When CuMnInO3 in R3m is calculated with r2SCAN+U, the theoretical least direct gap is 0.86 eV. We ran HSE06 on monoclinic GdBiO3 in Cc, #9 and found that its theoretical least direct gap is 2.91 eV. Experimentally, GdBiO3 (fluorite-type cubic, Fm-3m) has a band gap of 2.25 eV (powder, UV-Vis diffuse reflectance). When orthorhombic RbNaRuO4 in Pnna, #52 is calculated with HSE06, the theoretical least direct gap is 2.33 eV. We ran r2SCAN+rVV10 on monoclinic Sc2Sn2O5 in P21/c, #14 and found that its theoretical least direct gap is 2.14 eV. When monoclinic Sm2O3 in C2/m, #12 is calculated with r2SCANh (remark: 4f levels left out), the theoretical least direct gap is 5.23 eV. When Sm2O3 (B-form, C2/m) is measured, the optical gap is 5.04 eV (film, 298 K, UV absorption edge). When tetragonal Li2CoO2 in I41/acd, #142 is calculated with r2SCAN+U, the theoretical least direct gap is 2.45 eV. When CaY2S4 in I-4m2 is calculated with HSE06, the theoretical least direct gap is 2.03 eV. We ran r2SCAN on monoclinic Sr2Y2S5 in P21/m, #11 and found that its theoretical least direct gap is 2.17 eV. When hexagonal BaBe3O4 in P-62c, #190 is calculated with r2SCAN, the theoretical least direct gap is 4.87 eV. We ran r2SCAN on monoclinic BaMgWO5 in P21/c, #14 and found that its theoretical least direct gap is 3.77 eV. When monoclinic Sr2AgF7 in P21, #4 is calculated with r2SCAN, the theoretical least direct gap is 1.25 eV. We ran r2SCAN+rVV10 on dzharkenite (FeSe2) and found that its theoretical least direct gap is 0.41 eV. We ran HSE06 on monoclinic Ca2RuTcO6 in P21/c, #14 and found that its theoretical least direct gap is 1.46 eV. When orthorhombic FeGa2N3 in Cmc21, #36 is calculated with HSE06, the theoretical least direct gap is 3.39 eV. When monoclinic InGa3S6 in Pc, #7 is calculated with r2SCAN+rVV10, the theoretical least direct gap is 2.26 eV. When rhombohedral LaAlO3 is calculated with HSE06, the theoretical least direct gap is 5.38 eV. As measured, it has a band gap of 5.6 eV (perovskite). When orthorhombic TiRu2O7 in C2221, #20 is calculated with r2SCAN+rVV10, the theoretical least direct gap is 0.19 eV. When orthorhombic KAu3GeS4 in Pbca, #61 is calculated with r2SCAN, the theoretical least direct gap is 2.25 eV. We ran r2SCAN on rhombohedral CaSn2Se4F2 in R-3m, #166 and found that its theoretical least direct gap is 1.35 eV. We ran HSE06 on Ca2Mn2As2PH in Cmcm and found that its theoretical least direct gap is 2.23 eV. We ran r2SCAN+rVV10 on monoclinic BiSc2F3 in C2/m, #12 and found that its theoretical least direct gap is 0.24 eV. When Li6LaAs3 in R-3m is calculated with HSE06, the theoretical least direct gap is 1.48 eV and the theoretical band gap with spin-orbit coupling is 0.85 eV. When rhombohedral Sr3Sc2O6 in R-3c, #167 is calculated with HSE06, the theoretical least direct gap is 5.32 eV, the density is 4.76 g/cm³ and the energy above competing phases is 29 meV/atom. When Be2B2O5 in P21 is calculated with r2SCAN, the theoretical least direct gap is 7.97 eV. We ran r2SCAN+rVV10 on orthorhombic AgPO2F2 in Pnma, #62 (without spin polarization) and found that its theoretical least direct gap is 2.46 eV. We ran HSE06 on SrTeSe2 in Aea2 and found that its theoretical least direct gap is 0.91 eV. When monoclinic SiP2N4S in P21, #4 is calculated with r2SCAN+rVV10, the theoretical least direct gap is 3.29 eV. When Li2Ti2VN5 in P21/c is calculated with r2SCAN, the theoretical least direct gap is 1.01 eV. When monoclinic Fe2(P2O7)Cl2 in C2, #5 is calculated with HSE06, the theoretical least direct gap is 3.71 eV, the density is 2.38 g/cm³ and the energy above competing phases is 3 meV/atom. When orthorhombic Be2BCN in Pmmn, #59 is calculated with HSE06, the theoretical least direct gap is 2.40 eV. When monoclinic Ag2MgHfO4 in C2/m, #12 is calculated with r2SCAN, the theoretical least direct gap is 2.25 eV. When orthorhombic CuAuCrO5 in Cmc21, #36 is calculated with r2SCAN+U, the theoretical least direct gap is 1.37 eV.